{"formula": "Cd2SnGeP4", "sg": "I-4, tetragonal", "xc": "r2SCAN's bands fitted to HSE06's (with spin-orbit coupling)", "band gap of the bands used, in HSE06 with spin-orbit coupling [eV]": 1.44}
{"formula": "CdAl2SnSb4", "sg": "I-4", "case": "temperature: 300", "xc": "Boltzmann equation in PET-MAD, on a structure that the potential relaxed and DFT didn't", "mean lattice thermal conductivity at 300 K by the Boltzmann equation in a learned potential [W/(m K)]": 10.59, "lattice thermal conductivity in its best direction at 300 K by the Boltzmann equation in a learned potential [W/(m K)]": 11.09, "lattice thermal conductivity in its worst direction at 300 K by the Boltzmann equation in a learned potential [W/(m K)]": 9.59, "ratio of the best direction's lattice thermal conductivity to the worst's at 300 K by the Boltzmann equation in a learned potential": 1.16, "mean lattice thermal conductivity with one isotope of each element at 300 K by the Boltzmann equation in a learned potential [W/(m K)]": 10.76, "mean width of the phonons, as a share of their frequency, at 300 K by the Boltzmann equation in a learned potential [%]": 0.73}
{"formula": "Sr2Pb", "sg": "Fm-3m", "case": "temperature: 300", "xc": "r2SCAN meta-GGA", "lattice thermal conductivity in its best direction at 300 K by the Boltzmann equation in r2SCAN [W/(m K)]": 2.79, "mean lattice thermal conductivity with one isotope of each element at 300 K by the Boltzmann equation in r2SCAN [W/(m K)]": 2.80, "share of the heat-carrying phonons' scattering that is by four-phonon collisions at 300 K by the Boltzmann equation in r2SCAN [%]": 11.0, "free path beyond which half of the heat is carried at 300 K by the Boltzmann equation in r2SCAN [nm]": 11.3, "lattice thermal conductivity along a at 300 K by the Boltzmann equation in r2SCAN [W/(m K)]": 2.79, "lattice thermal conductivity along b at 300 K by the Boltzmann equation in r2SCAN [W/(m K)]": 2.79}
{"formula": "KNa2Pb3Mg3In3Se12", "sg": "P2/m", "case": "(10-1) surface", "xc": "r2SCAN meta-GGA", "surface energy [J/m2]": 0.3}
{"formula": "AgCd2AlS4", "sg": "I-42m, tetragonal", "xc": "r2SCAN meta-GGA", "lattice thermal conductivity along a at 300 K by the Boltzmann equation in r2SCAN [W/(m K)]": 2.29, "lattice thermal conductivity along b at 300 K by the Boltzmann equation in r2SCAN [W/(m K)]": 2.29, "lattice thermal conductivity along c at 300 K by the Boltzmann equation in r2SCAN [W/(m K)]": 2.11, "free path beyond which half of the heat is carried at 300 K by the Boltzmann equation in r2SCAN [nm]": 82.7, "mean lattice thermal conductivity with one isotope of each element at 300 K by the Boltzmann equation in r2SCAN [W/(m K)]": 2.24, "share of the heat-carrying phonons' scattering that is by four-phonon collisions at 300 K by the Boltzmann equation in r2SCAN [%]": 28.1}
{"formula": "HgGeF6", "sg": "P42/m, tetragonal", "xc": "r2SCAN meta-GGA", "volume [Å³/atom]": 12}
{"formula": "Zn2AlTaN4", "sg": "I-4, tetragonal", "xc": "HSE06 hybrid DFT", "theoretical band gap [eV]": 4.0}
{"formula": "V2O5", "sg": "P4/n", "xc": "r2SCAN+rVV10", "formation energy [eV/atom]": -2.5, "expt.": "V2O5 (Pmmn): formation enthalpy = -2.295 eV/atom (298 K, Kubaschewski thermochemical tables)"}
{"formula": "KAuO2", "sg": "Pmmm, orthorhombic", "xc": "r2SCAN meta-GGA", "Debye mean of the sound speeds [km/s]": 1.90, "highest sound speed in any direction [km/s]": 6.17, "lowest sound speed in any direction [km/s]": 1.04, "acoustic impedance of a polycrystal [MRayl]": 25.2, "least lattice thermal conductivity at 300 K by Cahill's model [W/(m K)]": 0.62}
{"formula": "WRh2", "sg": "Cmcm, orthorhombic", "xc": "r2SCAN meta-GGA", "formation energy [eV/atom]": -0.2}
{"formula": "Au2InAlTe4", "sg": "I222, orthorhombic", "case": "temperature: 300", "xc": "Boltzmann equation in PET-MAD, on a structure that the potential relaxed and DFT didn't", "mean lattice thermal conductivity at 300 K by the Boltzmann equation in a learned potential [W/(m K)]": 1.04, "lattice thermal conductivity in its best direction at 300 K by the Boltzmann equation in a learned potential [W/(m K)]": 1.42, "lattice thermal conductivity in its worst direction at 300 K by the Boltzmann equation in a learned potential [W/(m K)]": 0.33, "ratio of the best direction's lattice thermal conductivity to the worst's at 300 K by the Boltzmann equation in a learned potential": 4.37, "mean lattice thermal conductivity with one isotope of each element at 300 K by the Boltzmann equation in a learned potential [W/(m K)]": 1.04, "mean width of the phonons, as a share of their frequency, at 300 K by the Boltzmann equation in a learned potential [%]": 3.88}
{"formula": "K2OsO4", "sg": "Amm2, orthorhombic", "xc": "r2SCAN+rVV10", "volume [Å³/atom]": 16}
{"formula": "InAl4As5", "sg": "I-4, tetragonal", "case": "temperature: 300", "xc": "Boltzmann equation in r2SCAN+rVV10", "mean lattice thermal conductivity in r2SCAN with dispersion forces at 300 K [W/(m K)]": 26.7, "lattice thermal conductivity in its worst direction at 300 K by the Boltzmann equation in r2SCAN [W/(m K)]": 25.07, "ratio of the best direction's lattice thermal conductivity to the worst's at 300 K by the Boltzmann equation in r2SCAN": 1.10, "mean width of the phonons, as a share of their frequency, at 300 K by the Boltzmann equation in r2SCAN [%]": 0.33, "share of the lattice thermal conductivity that is tunnelling between modes at 300 K by the Boltzmann equation in r2SCAN [%]": 0.30}
{"formula": "MgZrH4", "sg": "R3m, rhombohedral", "xc": "r2SCAN meta-GGA", "formation energy [eV/atom]": -0.4}
{"formula": "MoAlGe", "sg": "P3212, trigonal", "xc": "r2SCAN meta-GGA", "shear modulus [GPa]": 121, "Young's modulus [GPa]": 295}
{"formula": "Ba2PbInO6", "sg": "Fm-3m, cubic", "xc": "r2SCAN+rVV10", "volume [Å³/atom]": 15}